Calculated properties

[r²SCAN] NiVSi (Pnma, no. 62): volume = 12.2 A^3/atom
[r2SCAN+U] MnCs2F5 (P4/mmm, no. 123): net magnetic moment μ = 0.00 μB per atom
[r²SCAN] K2NiH5 (P4/mmm), (111) surface: surface energy γ = 0.23 J/m2
[r²SCAN] Y3GeSe2 (Immm): net magnetic moment μ = 0.00 μB per atom
[HSE] CaLiH3 (R-3c, no. 167): calculated band-gap energy = 3.53 eV
[r2SCAN+rVV10] Na3YBr6 (P21/c): net magnetic moment μ = 0.00 μB per atom
[r2SCAN+rVV10] SrKBr3 (R-3, no. 148): net magnetic moment μ = 0.00 μB per atom
[r²SCAN] InTi6Sb (Amm2, no. 38): shear modulus = 49 GPa, elastic modulus = 128 GPa
[r2SCAN+U] CoAg3F6 (P21/c, no. 14): enthalpy of formation = -1.59 eV per atom
[r2SCAN, at 300 K with vibrations] zinc cyanamide (I-42d, no. 122): mean atomic volume at T = 300 K (r²SCAN, lattice vibrations included) = 13.13 A^3/atom; vs lab value: volume = 13.16 Å³/atom (293 K, diffraction)
[r²SCAN] SrBa2O3 (Immm, no. 71): calculated band-gap energy = 2.58 eV
[diffusion Monte Carlo on cohesion (with LDA's fixed nodes)] sinoite (disilicon dinitride oxide): cohesive energy E_coh from diffusion quantum Monte Carlo = 6.25 eV per atom